Computed values

According to HSE06, tetragonal Ti₄NiAg intermetallic (P4/mmm) has a near-Fermi-level density of states (DOS, window half-width ≈ 0.2 eV) of 0.520 states/eV per atom.
According to GGA-PBEsol, tetragonal ZrAgZnIn intermetallic (P4mm) has a near-Fermi-level density of states (DOS, window half-width ≈ 0.2 eV) of 0.473 states/eV per atom, an average Fermi velocity of 5.236 10⁵ m/s, a Hill-averaged shear modulus GH of 41.55 GPa, a VRH Young's modulus of 110.1 GPa, an elastic stiffness coefficient c11 of 142.5 GPa and an elastic stiffness coefficient c12 of 81.71 GPa.
According to r2SCAN+SOC, Ta4RhCu (Cmmm) has a near-Fermi-level density of states (DOS, window half-width ≈ 0.2 eV) of 0.917 states/eV per atom.
According to r²SCAN, Fr2Ag3Cl5 (C2/m) has a theoretical VBM–CBM gap of 2.54 eV.
According to r²SCAN, IrRh3P4S4 (R3) has a volume per atom of 15.2 A^3/atom.
At the r²SCAN level, monoclinic lanthanum orthoantimonate (C2/c) shows a density of 6.434 g/cm3, an average nearest-neighbor distance ⟨dNN⟩ of 2.025 Å, a cell parameter a of 7.200 Å, a b of 11.35 Å, a lattice parameter c of 5.106 Å and a β (conventional cell) of 126.6 deg.
According to r2SCAN+SOC, monoclinic Ge₃Si₄Sn (Pm) has an enthalpy of formation of 0.08 eV/atom.
According to HISS, monoclinic RhCu₂Sn intermetallic (C2/m) has a near-Fermi-level density of states (DOS, window half-width ≈ 0.4 eV) of 0.375 states/eV per atom.
At the r²SCAN level, trigonal Ge₅Se₅SnTe (P3m1) (at a pressure of 1 GPa) (remark: without LO-TO splitting) shows a top zone-centre optical mode of 206 cm⁻¹.
At the HSE06 level, tetragonal C₃NbSi₂ (I4̄m2) (remark: doubtful: it includes the strain energy of another functional's geometry) shows an enthalpy of formation of 0.09 eV/atom.
When VS2 (P-3m1) is measured, the highest zone-centre phonon is 390 cm⁻¹ (powder, 5 K, far-infrared absorption in a CsI pellet). According to r²SCAN, VS2 (P42/mnm) (remark: without LO-TO splitting) has a top zone-centre optical mode of 426 cm⁻¹.
According to HSE06, InGaS2Se (Cm) (+2.25% biaxial strain in the (001) plane) has a cell parameter a of 13.48 Å, a b of 3.920 Å, a lattice parameter c of 5.512 Å, a density of 4.133 g/cm3, an average nearest-neighbor distance ⟨dNN⟩ of 2.374 Å and a shortest S nearest-neighbour distance of 2.328 Å.
According to BLYP, monoclinic Ge₄PbS₂SnTe₄ (Cm) (+3% biaxial strain parallel to (001)) has a theoretical minimum direct band gap of 0.732 eV.
At the LDA level, monoclinic copper indium aluminum oxide (Cu₂InAlO₄) (C2/m) shows an enthalpy of formation of -1.76 eV/atom.
At the r2SCAN+SOC level, Ta5Pb (Cmmm) shows a volume per atom of 18.7 A^3/atom.
According to HSE06, TiAg3 (P63/mmc) (-1% biaxial strain in the (0001) plane) has a theoretical VBM–CBM gap of 0.00 eV.
At the r²SCAN level, orthorhombic Cd₂STe (Pmn2₁) (at a pressure of 1.5 GPa) shows a volume per atom of 29.0 A^3/atom.
At the r²SCAN level, triclinic Cu₂S₃SeSnZn (P1) (under uniaxial strain of -1% in the [010] direction) shows a distance from Sn to its farthest first-shell neighbor of 2.544 Å and an average Poisson strain of 0.381 %.
According to HSE06, KAl2NbO6 (R3) has a theoretical VBM–CBM gap of 4.64 eV.
At the GGA-PBEsol level, monoclinic GeSi₂Sn (Cm) (under uniaxial strain of -1% in the [010] direction) (remark: without LO-TO splitting) shows a top zone-centre optical mode of 430 cm⁻¹.
At the r²SCAN level, orthorhombic Al₆PSb₅ (Pmm2) shows an effective mass of electrons of 0.28 m₀.
At the PET-OMAD-S (machine-learned potential) level, monoclinic Al₂AsB₂PSb₂ (C2) (remark: without LO-TO splitting) shows a top zone-centre optical mode of 599 cm⁻¹.
At the PET-OMat-S (machine-learned potential) level, tetragonal tin silicide (SnSi₂) (I4̄m2) (-2% biaxial strain parallel to (001)) shows an energy relative to the unstrained structure of 7.199 meV/atom and a mean in-plane stress (negative in compression) of -2.326 GPa.
According to r²SCAN, orthorhombic lead magnesium tin sulfide (PbMgSnS₃) (Imm2) has a hole effective mass mh* harmonically averaged over directions of 0.324 m₀.